Computed values

At the r2SCAN level, CN$_{3}$Ti$_{4}$ (space group Cmmm, #65) (-1% isotropic strain within the (001) plane) shows a calculated band gap of 0.00 eV.

According to HSE06@PBE, HgAlInO2Se2 (space group C2) has a calculated band gap of 1.70 eV.

According to MS2, CN$_{5}$Nb$_{2}$Zr$_{4}$ (space group P$\bar{3}$m1, #164) has a calculated band gap of 0.00 eV.

At the PBEsol level, Hf$_{3}$O$_{8}$Zr (space group P$\bar{4}$m2, #115) (+1% isotropic strain within the (110) plane) shows a calculated band gap of 4.20 eV.

When unstrained HfO4Si (amorphous) is measured, the band gap is 6.0 eV. According to PBEsol, HfO$_{4}$Si (space group P2, #3) (uniaxially strained by -0.75% along [010]) has a calculated band gap of 4.65 eV.

At the HSEsol level, KMnS$_{2}$ (space group C2/c, #15) shows a calculated band gap of 0.65 eV.

According to PBE, GeSc$_{2}$Se$_{2}$Te$_{2}$ (space group Imm2, #44) (at a pressure of 3 GPa) has a calculated band gap of 0.00 eV.

According to PBEsol, chalcopyrite CuSe$_{2}$Tl (+1.5% isotropic strain within the (001) plane) has a calculated band gap of 0.00 eV.

According to vdW-DF-cx, AsBiPd$_{2}$ (space group P$\bar{6}$m2, #187) (in the unit cell of Pd$_{2}$BiSb) has a calculated band gap of 0.00 eV.

In experiments on GaAl2N3 (alloy, P63mc), the band gap is 4.87 eV (film, optical transmittance and reflectance). According to PBEsol, GaAl2N3 (space group Cm) (-1.5% biaxial strain in the (010) plane) has a calculated band gap of 3.40 eV.

At the rVV10 level, HfGeTi2S8 (space group Pmm2) (remark: doubtful: the gap is so narrow that the bands may be crossed or inverted) shows a calculated band gap of 0.11 eV.

At the HSE06 level, TiGe (space group F-43m) shows a calculated band gap of 0.70 eV.